Simulation summary

With PBEsol, we obtain for a (110) slab of TiNbSi<sub>4</sub> [F222] (4.1 Å film) a workfunction of 4.2 eV. With r2SCAN+D3(BJ), we obtain for a neutral C interstitial in Zr<sub>6</sub>CN<sub>2</sub> [P-31m] (27-atom cell, from the pure elements) a defect formation energy of -2.3 eV. With r2SCAN, we obtain for Ba<sub>2</sub>ScBiO<sub>6</sub> [R-3] (remark: doubtful) a theoretical energy gap of 2.5 eV. With r2SCAN, we obtain for a neutral N vacancy in Sr3ZnN [Pm-3m] (35-atom cell) a density of electronic states g(E) within roughly 0.4 eV on either side of the Fermi level of 0.737 states/eV per atom. With r2SCAN, we obtain for a (110) slab of VMo [Fd-3m] (10.8 Å film) a workfunction of 4.7 eV. With r2SCAN, we obtain for substitutional Bi on the Cd site (site 1 of 2) in MgCd<sub>3</sub>Te<sub>4</sub> [Amm2] (8.33% Bi) a theoretical largest eigenvalue gap in the neighborhood of the Fermi level of 0.954 eV and a theoretical energy of the lowest unoccupied state relative to the highest occupied state of 0.242 eV. Calculations on HgZnTe<sub>2</sub> [P6<sub>3</sub>mc] with SCAN yield a theoretical energy of the lowest unoccupied state relative to the highest occupied state of 0.000 eV. Calculations on a (100) slab of Cs<sub>2</sub>MgBr<sub>4</sub> [I4/mmm] (5.4 Å film) with r2SCAN yield a conduction band minimum below the vacuum level of 1.3 eV. With LDA, we obtain for substitutional Ga on the Ir site in IrAl<sub>3</sub> [P6<sub>3</sub>/mmc] (12.5% Ga) (remark: doubtful) a density of electronic states g(E) within roughly 0.4 eV on either side of the Fermi level of 0.308 states/eV per atom. Calculations on substitutional Sr on the In site (site 2 of 2) in bixbyite indium oxide (1 in 16) with PBEsol yield a cell length a of 10.23 Å, an average of the 6 shortest interatomic distances from the doping site of 2.408 Å and a change in cell volume per atom of 2.021 %. Calculations on substitutional P on the As site (site 1 of 3) in In<sub>3</sub>Ga<sub>2</sub>AlAs<sub>6</sub> [P1] (1 in 18) with PET-OMat-S (machine-learned potential) yield a substitution energy of 0.0 eV. Calculations on the neutral Ga vacancy (site 1 of 4) in La<sub>2</sub>AgGa<sub>10</sub> [C2/m] (26-atom cell) with TM (remark: doubtful: the k-mesh, or the interpolation on it, may be too coarse) yield a density of electronic states g(E) within roughly 0.4 eV on either side of the Fermi level of 0.334 states/eV per atom. Calculations on a thin (11-20)-oriented layer of In<sub>4</sub>P<sub>3</sub>As (about 10 Å thick ({110} on the underlying cubic axes)) with PBEsol yield an ionization energy of 5.1 eV. Calculations on substitutional Hf on the In site (site 1 of 5) in In<sub>5</sub>AlAs<sub>2</sub>Sb<sub>4</sub> [Pm] (1 in 10) with r2SCAN (remark: doubtful: the moment doesn't fit the electron count, so bands are partly filled on this k-mesh) yield a total spin magnetic moment of the cell of 0.778 μB and a largest on-site spin moment of 0.294 μB. Calculations on Sn substituting for Al (9-fold site) in PdAl3 [Pnma] (1 in 24) with WC yield a density of electronic states g(E) within roughly 0.4 eV on either side of the Fermi level of 0.263 states/eV per atom. With MACE-MPA-0 (machine-learned potential), we obtain for gallium [Cmcm] a cell volume per atom of 19 A^3/atom. In the lab, it shows a volume of 18.68 Å³/atom (257 K, diffraction). With HSE06, we obtain for the neutral Sn vacancy (site 1 of 2) in Pb<sub>2</sub>Sn<sub>3</sub>HgTe<sub>6</sub> [P-1] (36-atom cell, from the pure elements) (remark: doubtful: it includes the strain energy of another functional's geometry) a defect formation energy of 0.6 eV. With PBEsol, we obtain for strontium hexafluorogermanate [P312] a cell volume per atom of 15 A^3/atom. With HSE06, we obtain for a (001) slab of Bi<sub>2</sub>SO<sub>6</sub> [C2/c] (7.8 Å film) an average nearest-neighbor distance ⟨d<sub>NN</sub>⟩ of 1.755 Å, a slab thickness d between the centres of the outermost atoms of 6.737 Å and a minimum nearest-neighbour distance of 1.456 Å. Calculations on a (110) slab of V<sub>3</sub>Ir [Fm-3m] (10.5 Å film) with GAM yield a workfunction of 4.6 eV. With r2SCAN+SOC, we obtain for a (11-20) slab of TiIrGe [P-6m2] (8.5 Å film) a density of electronic states g(E) within roughly 0.2 eV on either side of the Fermi level of 0.912 states/eV per atom. Calculations on a (010) slab of CdZn<sub>4</sub>S<sub>2</sub>Te<sub>3</sub> [Cm] (8.3 Å film) with HSE06 yield a theoretical energy gap of 2.8 eV. With PBEsol, we obtain for substitutional Be on the In site in silver indium selenide [R-3m] (1 in 7) a substitution energy of 0.7 eV. With HSEsol, we obtain for the (010) surface of NiCuAl [Cmcm] (11.7 Å film) (remark: doubtful) a density of electronic states g(E) within roughly 0.2 eV on either side of the Fermi level of 0.367 states/eV per atom.